Simulation summary

When SrMnBi2 (I4/mmm) at ambient pressure is measured, the ordered moment is 3.75 μB (single crystal, for Mn, 10 K, single-crystal neutron diffraction). r2SCAN meta-GGA gives SrMnBi2 (space group I-4m2) (at 1.5 GPa) a highest spin magnetic moment among all atomic sites of 4.092 μ_B.
TASK predicts that Ga4Te2SeS (space group R3m) has a computed minimum direct band gap of 1.638 eV.